At the PBEsol level, Al2ReO3(CN)3 in R3, #146 shows a volume of 12 Å³ per atom.

According to r2SCAN, LaRuP (lanthanum ruthenium phosphide) in P4/nmm, #129 has a shear modulus μ of 40 GPa and a Young's modulus (Y) of 95 GPa.

At the r2SCAN level, Zr3Ti2Sb3S in P63/mcm, #193 shows a volume of 20 Å³ per atom.

At the HSE06 level, AgF2 (silver fluoride) in I4/mcm, #140 shows a calculated band gap of 1.0 eV. Measurements on AgF2 (alpha-AgF2, Pbca) find a band gap of 2.2 eV (ceramic, spectroscopic ellipsometry).

At the r2SCAN+U level, VO2 in Pmn21 shows a volume of 10 Å³ per atom. When VO2 (P21/c) is measured, the volume is 9.79 Å³/atom (diffraction).

At the r2SCAN level, Ru2O5 (ruthenium oxide) in C2/c, #15 (bands: r2scan) shows a frontier d-electron bandwidth W of 3.20 eV, a t_max (frontier d bands) of 0.560 eV and an energy spread of the frontier d-orbital levels of 0.32 eV.

According to r2SCAN+rVV10, Hf2Zr3SnSb3 in Cmcm has a volume of 22 Å³ per atom.

According to r2SCAN, the Mg-Ag-Al compound MgAg3Al2 in Immm, #71 has a magnetization M of 0.0 μ_B/atom.

According to r2SCAN, MgPt2O4 in I41/a (no spin) has a mass per unit volume of 9.92 g/cm³, a cohesive energy of the solid of 4.71 eV atom⁻¹ and a DOS(EF) of 0.46 per eV per atom.

At the r2SCAN level, CsTeClF6 in R3m, #160 shows a volume of 24 Å³ per atom.

At the r2SCAN+U level, Fe3TiO6 (iron titanium oxide) in P1, #1 shows a max. atomic moment of 3.94 μB, a magnetisation μ0M of 0.68 T and an energy of the lowest non-ferromagnetic order relative to the ferromagnetic state of -78 meV per magnetic atom.

At the r2SCAN level, MoHg2P2S2 in P3m1, #156 shows a magnetization M of 0.0 μ_B/atom.